Q: What does PBE give for Mn2SbPb (#187) (+1% biaxial strain in the (0001) plane)?
A: The atomic volume is 21.6 Å^3/atom.

Q: What does PBEsol give for Ge3SSe2 (#164) (at 3 GPa)?
A: The atomic volume is 19.8 Å^3/atom.

Task: estimate the r2SCAN result for GeBi2S2Te2 (#119).
Answer: atomic volume 29.9 Å^3/atom

In experiments on unstrained Te (P3221), the volume is 33.77 Å³/atom (diffraction).
Q: What does PBEsol give for tellurium (Te) (#221) (-2% uniaxial strain along [110])?
A: The atomic volume is 31.2 Å^3/atom.